Within r2SCAN+U+rVV10, Mn2PdO6 in No. 162 is found to have a net magnetization of 0.0 Bohr magnetons per atom. Within r2SCAN+rVV10, MnH3C7O3 in P-1 is found to have a net magnetization of 0.0 Bohr magnetons per atom. When Co0.25Pt0.75 (Pm-3m) is measured, the saturation moment per atom is 0.7 μB. CoPt3 in No. 166 was studied in DFT (r2SCAN), where its net magnetization equals 0.8 Bohr magnetons per atom. Within r2SCAN+U, Mn3OF5 in No. 2 is found to have a net magnetization of 1.6 Bohr magnetons per atom.